Calculations on LaNiHgSi (Cmmm) (+1% biaxial strain in the (001) plane) with PBE yield a lattice parameter a of 4.279 Å, a b-axis length of 18.02 Å, a cell length c of 4.369 Å, a D_calc of 8.406 g/cm³, a nearest-neighbor distance averaged over all atoms of 2.607 Å and a minimum distance from Si to its nearest neighbors of 2.244 Å.

With GFN1-xTB (tight binding), we obtain for V4ZrN5 (R-3m, No. 166) (remark: doubtful: it relaxed to a cell whose proportions differ from the given one's by over 8%) a lowest ω_opt(Γ) (< 0 if imaginary) of 73.49 cm^-1.

Calculations on LuTe2 (P4/nmm, No. 129) with r²SCAN yield a calculated energy band gap of 0.00 eV.

Calculations on Si11C (Cm) (+3% shear strain between [010] and [001]) with WC yield an average DOS within approximately ±0.4 eV of the Fermi level of 0.083 states/eV per atom.

With PBEsol+U, we obtain for Cd3HgS2Se2 (P3m1) an atomic volume of 26.7 Å³/atom.

With PBE0@PBE, we obtain for Ge2CO2 (I-4m2, No. 119) (+1% biaxial strain in the (001) plane) a calculated energy band gap of 3.41 eV.

Calculations on Ag2Li (P6/mmm, No. 191) with PET-OMat-S (machine-learned potential) yield an atomic volume of 18.0 Å³/atom.

With r²SCAN, we obtain for orthorhombic lanthanum dititanate (Cmc21, No. 36) (+2.4% shear strain between [010] and [100]) an E_strain of 1.738 meV per atom and a shear stress σs of 1.816 GPa.

Calculations on CdZn2O3 (Imm2) (+0.75% biaxial strain in the (100) plane) with PBE+D4 yield an E_strain of 0.811 meV per atom and an average in-plane stress (tensile positive) of 1.361 GPa.

With PBE+D3(BJ), we obtain for PtIrS2Te2 (Cm, No. 8) an atomic volume of 20.0 Å³/atom.

With r²SCAN+rVV10, we obtain for ScBN2 (R3m, No. 160) a calculated energy band gap of 2.87 eV.

Calculations on Zr2TiSiO8 (I-4, No. 82) with PBEsol yield an E_f of -3.29 eV/atom.

Calculations on CdF2 (cadmium fluoride) (P42/mnm, No. 136) with PET-MAD-S 1.6 (machine-learned potential) yield an atomic volume of 15.2 Å³/atom. Experiment gives CdF2 (Fm-3m) a volume of 13.03 Å³/atom (diffraction).

With PBEsol, we obtain for Bi2Pd2Ba (P4/mmm, No. 123) (remark: without LO-TO splitting) a highest optical phonon frequency at Γ of 168 cm^-1.

With r²SCAN, we obtain for ordered W0.25Mo0.75N (P-3m1, No. 164) an E_f of -0.47 eV/atom.

With PBEsol, we obtain for ordered Hf0.25Ti0.75O2 (Cm, No. 8) a minimum distance from Ti to its nearest neighbors of 1.737 Å and a longest Ti bond length in the first coordination shell of 2.138 Å.

With LDA (VWN), we obtain for Al2InP3 (P3m1, No. 156) a harmonic mean of the directional hole effective masses of 0.287 m₀.

Calculations on MnFeNaO4 (Imma, No. 74) with PBE yield a spin polarization near the Fermi level of -9.37 % and a highest spin moment of any atom of 3.829 μ_B.

With r²SCAN+rVV10, we obtain for ordered In0.5Ga0.5N (R-3m, No. 166) an average electron effective mass of 0.26 m₀.

Calculations on Sn2AuAg5 (Pm, No. 6) with PET-OMat-S (machine-learned potential) yield a K0 of 73 GPa.

Calculations on an atomically thin sheet of SnSSe with HSE06@PBE (remark: doubtful) yield an EA of 4.92 eV.

With PBE, we obtain for NbO2 (niobium dioxide) (Pbca, No. 61) (+1% biaxial strain in the (001) plane) an atomic volume of 11.1 Å³/atom. When unstrained NbO2 (I41/a) is measured, the volume is 11.71 Å³/atom (diffraction).

With PBEsol, we obtain for Zr2CN (P4/mmm) a lattice parameter a of 3.260 Å, a cell length c of 4.612 Å, a D_calc of 7.061 g/cm³, a nearest-neighbor distance averaged over all atoms of 2.305 Å, a minimum distance from C to its nearest neighbors of 2.305 Å and a longest C bond length in the first coordination shell of 2.306 Å.

With PBEsol, we obtain for epsilon-iron monosilicide (P213, No. 198) a D_calc of 6.515 g/cm³, a nearest-neighbor distance averaged over all atoms of 2.261 Å, a lattice parameter a of 4.407 Å and a mean bond length between the Fe site and its 13 nearest neighbours of 2.521 Å. Measurements on it find a density of 6.16 g/cm³ (X-ray) and a = 4.517 Å (B20).